Computed values

formula, symmetry, system, theory, remark, result, experimental value
Pt₄S₅Te₂Se, -, "2D sheet, cell parameters taken from Sn₄S₅Te₂Se", GGA-PBEsol, doubtful, electron affinity (EA) 4.36 eV, -
CaCdS₂O₈, "Amm2, no. 38", +2.4% axial strain in the [100] direction, GGA-PBEsol, -, strain energy per atom 2.577 meV atom⁻¹; uniaxial tensile stress (negative in compression) 2.974 GPa, -
Li9P2N, R-3m, "+3% biaxial strain in the (10-10) plane, other dimensions held", GGA-PBEsol, -, lowest ω_opt(Γ) (< 0 if imaginary) -51.96 1/cm, -
vanadium(II) selenide, "Cmcm, no. 63", "(001) biaxial strain, ε = +1%", GGA-PBEsol, -, maximum site-projected spin moment 1.972 Bohr magnetons; strain energy per atom 0.884 meV atom⁻¹; mean in-plane stress (negative in compression) 0.838 GPa, -
CaVCl₅, "C2/c, no. 15", -, PET-OMat-S (machine-learned potential), without LO-TO splitting, highest optical phonon frequency at Γ 322 1/cm, -
Ti₄CN, "I4̄m2, no. 119", "(001) biaxial strain, ε = +1%", GGA-PBEsol, -, density of states within about 0.2 eV of the Fermi energy 0.544 states/eV per atom; strain energy per atom 3.529 meV atom⁻¹; mean in-plane stress (negative in compression) 4.411 GPa, -
hcp copper, -, "(0001) biaxial strain, ε = +2%", PET-OMAD-S (machine-learned potential), -, lowest ω_opt(Γ) (< 0 if imaginary) 105.5 1/cm, -
HfZrNbSe₆, -, "2D sheet, both in-plane lattice constants changed by -0.75%", revPBE, doubtful, density of states within about 0.2 eV of the Fermi energy 0.476 states/eV per atom, -
Heusler ScPd2In, Fm-3m, -, PET-OMat-S (machine-learned potential), -, mean atomic volume 17.9 Å^3/atom, -
TiRu₂Ag, "P4/mmm, no. 123", -, PET-MAD-S 1.6 (machine-learned potential), without LO-TO splitting, highest optical phonon frequency at Γ 245 1/cm, -
half-Heusler HfNiSi, -, "(001) biaxial strain, ε = +3%", GGA-PBEsol, -, calculated bandgap 0.42 eV, -
Hg₄As, "R3̄m, no. 166", -, GGA-PBE, -, mean atomic volume 25.0 Å^3/atom, -
LiAu₂Sb₂, "I4/mmm, no. 139", -, PET-OMAD-S (machine-learned potential), -, mean atomic volume 24.4 Å^3/atom, -
4H-SiC, P63mc, +1.5% biaxial strain in the (0001) plane, PBEsol+D3, -, conduction-band effective mass 0.34 m0, "unstrained SiC (4H, P63mc): electron mass = 0.36 m_e (conductivity)"
GeSiS₂Se₂, "C2, no. 5", "C2 configuration, 50% heteroatomic pairs", GGA-PBE, doubtful: it includes the strain energy of another functional's geometry, E_form -0.37 eV per atom, -
CaMgTa₂N₄, "I4̄m2, no. 119", "(001) biaxial strain, ε = -0.75%", GGA-PBE, -, density of states within about 0.2 eV of the Fermi energy 0.272 states/eV per atom; strain energy per atom 2.416 meV atom⁻¹; mean in-plane stress (negative in compression) -4.315 GPa, -
Cs2SnPbI6, P4/m, -, GGA-PBEsol, -, mean atomic volume 46.3 Å^3/atom, -
SnSi5C6, P31m, -, GFN1-xTB (tight binding), -, bulk elastic modulus 193 GPa, -
SiPCl, "P1, no. 1", +1.6% axial strain in the [001] direction, GLLB-SC, doubtful, conduction-band effective mass 0.98 m0, -
LiNiMo₂O₈, "C2/c, no. 15", -, r²SCAN, -, magnetization M 0.25 μ_B/atom, -
ZrTiSnTe₆, -, 2D sheet, r2SCAN+rVV10, -, density of states within about 0.2 eV of the Fermi energy 0.321 states/eV per atom, -
NbTi₃Si₂Ge₂, "Pmmm, no. 47", -, GGA-PBE, -, E_form -0.43 eV per atom, -
ScSbSe2Te, R3m, -, LDA, -, conduction-band effective mass 0.51 m0, -
silver gallate, "P6₃/mmc, no. 194", cell parameters taken from AgAlO₂, GGA-PBEsol, -, calculated minimum direct band gap 2.171 eV, unstrained AgGaO2 (Pna21): band gap = 2.2 eV (powder)
ZnSnPAs, R3m, -, SCAN, -, density of states within about 0.2 eV of the Fermi energy 0.081 states/eV per atom, -
rock-salt VC, Fm-3m, +1% biaxial strain in the (001) plane, GFN1-xTB (tight binding), -, strain energy per atom 3.188 meV atom⁻¹; mean in-plane stress (negative in compression) 4.290 GPa, -
BaSrZr₂O₆, "P4/mmm, no. 123", "+4.5% shear, axes [100] and [001]", PBE0@PBE, -, calculated bandgap 5.65 eV, -
Fe₇Co₄Ni₃, "Pm, no. 6", -, EAM (force field), -, Hill shear modulus 44.65 GPa; Hill Young's modulus E_H 121.1 GPa; polycrystalline Poisson's ratio ν (Hill average) 0.356; longitudinal sound velocity v_l (polycrystalline) 4.888 km s⁻¹; transverse sound velocity v_t of the polycrystalline aggregate 2.309 km s⁻¹; Debye temperature derived from elastic moduli 344.0 K, -
Hf2Zr2Se4Te3S, -, "sheet, +1% uniaxial strain along a shortest lattice vector", HSE06, "doubtful: the step to a band edge, which was taken from another method's bands, may not hold here", electron affinity (EA) 5.00 eV, -
LaAgO2, R-3m, -2% uniaxial strain along [0001], PET-OMAD-S (machine-learned potential), without LO-TO splitting, highest optical phonon frequency at Γ 569 1/cm, -
Cs₄MnNi₃F₁₂, "R3̄m, no. 166", -, r²SCAN, -, mean atomic volume 16.1 Å^3/atom, -
L10 FeNi, P4/mmm, +2% biaxial strain in the (001) plane, GGA-PBEsol, -, length of lattice vector a 2.516 Å; unit-cell edge length c 3.464 Å; crystallographic density D_x 8.672 g cm⁻³; average nearest-neighbor distance 2.483 Å; shortest bond length from Fe to its first coordination sphere 2.483 Å; distance from Fe to its farthest first-shell neighbor 2.516 Å, "unstrained FeNi (tetrataenite, P4/mmm): a = 2.533, c = 3.582 Å (X-ray diffraction), density = 8.275 g/cm³ (calculated from cell)"